First-principles data

r²SCAN+rVV10 predicts that MnZrTe3 [R-3] has a magnetic moment of 0.00 μB/atom.

r²SCAN+U+rVV10 gives cesium titanium(IV) chloride (Cs₂TiCl₆) [Fm-3m] a mass density of 3.34 g cm⁻³ and a decomposition energy ΔEd (compound minus competing phases) of -75 meV atom⁻¹. Experimentally, it has a density of 3.28 g/cm³ (298 K).

r2SCAN meta-GGA gives Mn2TiBr7 [Cm] a formation enthalpy of -1.29 eV atom⁻¹.

HSE06 hybrid DFT predicts that calcium difluoride (CaF₂) [Fm-3m] has a magnetic moment of 0.00 μB/atom.

r²SCAN+rVV10 gives K₃AuHg₂Pb₂ [C2/m] a volume of 32.5 Å³/atom.

r2SCAN meta-GGA gives LiMgH₃ [R-3] a calculated band gap of 4.53 eV.

DD-r²SCANH with spin-orbit coupling predicts that NaAuSe₂ [P2₁/c] has a DD-r²SCANH Eg(min. direct) − Eg(fundamental) of 0.10 eV.

HSE06 hybrid DFT gives RbPdF₃ [R-3m] a formation enthalpy of -1.97 eV atom⁻¹.

HSE06 hybrid DFT predicts that thorium(IV) oxide (ThO₂) [Pnma] has a calculated band gap of 5.10 eV. When ThO2 (fluorite (cubic), Fm-3m) is measured, the band gap is 5.4 eV (single crystal, spectroscopic ellipsometry).

r²SCAN+U predicts that vacancy-ordered double perovskite Cs2WCl6 [Fm-3m] has a largest atomic magnetic moment of 1.27 μB, a μ_0M_s of 0.00 T and an energy of the lowest non-ferromagnetic order relative to the ferromagnetic state of -1 meV per magnetic atom.

r²SCAN with spin-orbit coupling predicts that KAuH₂ [I4/mcm] has a r2SCAN spin splitting at the valence band maximum of 0.000 meV, a Rashba parameter at the VBM (r2SCAN) of 0.00 eV Å, a CBM spin splitting (r2SCAN) of 0.000 meV, a CBM Rashba splitting parameter calculated with r²SCAN of 0.00 eV Å and a r2SCAN VBM valley splitting of 0.000 meV.

r²SCAN+rVV10 predicts that Na₂PdTe₂ [C2/m] has a formation enthalpy of -0.78 eV atom⁻¹.

r2SCAN meta-GGA predicts that LiRuO₂F₂ [I4₁md] has a volume of 10.3 Å³/atom.

r²SCAN+rVV10 gives Au₂Sc₃F₁₅ [P-1] a magnetic moment of 0.00 μB/atom.

DFT (PBE) gives Al2WO6 [P42/mnm] a magnetic moment of 0.00 μB/atom.

DD-r²SCANH with spin-orbit coupling gives K₂PtP₂ [Cmcm] a DD-r²SCANH Eg(min. direct) − Eg(fundamental) of 0.09 eV.